DFT results

I3 Ir1 Te6 (space group #167) / HSE06+D3 / computed lowest direct bandgap 1.28 eV / density 7.01 g/cc / energy above the lowest-energy combination of other phases -5 meV/atom
Gd2MoO6 (space group C2/c) / HSE06 / computed lowest direct bandgap 3.46 eV [experimental value: band gap = 3.28 eV (powder, absorption edge from reflection spectrum)]
Bi1 O4 Sc1 (space group #13) / HSE06 / computed lowest direct bandgap 2.63 eV
Ba3 Hf2 O7 (space group #139) / HSE06 / computed lowest direct bandgap 5.30 eV